First-principles data

When magnesium orthogermanate (Mg2GeO4) in No. 74 is calculated with PBEsol, the B0 is 154 GPa. Experiment gives Mg2GeO4 (olivine, Pnma) a bulk modulus of 120 GPa (single crystal, 298 K, adiabatic).

When GeSi4 in No. 119 (at 1 GPa) is calculated with Tersoff (force field), the lowest ω_opt(Γ) (< 0 if imaginary) is 101.9 cm-1.

When WAl2O6 in No. 162 is calculated with PET-OMat-S (machine-learned potential), the c44 is 208.4 GPa, the ν_VRH is 0.221, the longitudinal acoustic velocity (polycrystalline average) is 8.475 km s⁻¹, the transverse elastic wave velocity in the polycrystal is 5.072 km s⁻¹ and the ΘD (elastic) is 784.4 K.

When defect chalcopyrite manganese thiogallate ((001)-plane biaxial strain: +1.5%) is calculated with r²SCAN+rVV10, the max. atomic spin moment ms is 4.354 μ_B, the strain energy per atom is 1.470 meV atom⁻¹ and the average in-plane stress (σxx + σyy)/2 (tensile > 0) is 0.724 GPa.

When Mo2P3 in No. 187 is calculated with PBEsol, the cell volume per atom is 15 Å³/atom.

We ran PBEsol on BeZn3Se4 in P-43m and found that its enthalpy of formation is -0.7 eV/atom.

When yttrium chromite (YCrO3) in No. 167 is calculated with PBEsol+DMFT (remark: not the ground state), the largest persistent d-electron local moment in the paramagnet is 2.865 μ_B and the largest instantaneous d-shell magnetic moment is 3.018 μ_B.

We ran r2SCAN on B2NAs in P-4m2 (-1.6% uniaxial strain along [001]) (remark: without LO-TO splitting) and found that its highest optical phonon frequency at Γ is 867 cm-1.

We ran r²SCAN+rVV10 on 6H-lead iodide and found that its cell volume per atom is 42 Å³/atom. As measured, it has a volume of 41.84 Å³/atom (diffraction).

We ran r2SCAN on MgCdSSe in P3m1 and found that its εs is 8.

When indium vanadate-V is calculated with r2SCAN, the enthalpy of formation is -2.3 eV/atom.

We ran PBEsol on Pt2BaAs in No. 122 (at 1 GPa) and found that its cell volume per atom is 27 Å³/atom.